When Na2Ca2(CO3)3 (space group Amm2) is calculated with DD-r2SCANH, the computed E_g is 9.13 eV. In experiments on Na2Ca2(CO3)3 (Amm2), the optical gap is 6.05 eV (powder, UV cutoff edge in diffuse reflectance).
We ran HSE06 hybrid DFT on ZnSiN2 (space group Pmc21) and found that its computed E_g is 4.22 eV.
We ran HSE06 hybrid DFT on defect chalcopyrite HgGa2Te4 and found that its computed E_g is 1.53 eV.
When TaMo4Si3 (space group No. 140) is calculated with r2SCAN meta-GGA, the computed E_g is 0.00 eV.
We ran HSE06 hybrid DFT on InTaO4 (space group No. 15) and found that its computed E_g is 4.59 eV.
We ran DD-RSH-CAM with spin-orbit coupling on AgMg2AlTe4 (space group No. 121) and found that its computed E_g is 2.98 eV.
When ScHf4N5 (space group No. 71) is calculated with r2SCAN meta-GGA, the computed E_g is 0.00 eV.
When KPrSe2 (space group No. 166) is calculated with HSE06 hybrid DFT (remark: 4f levels left out), the computed E_g is 2.64 eV.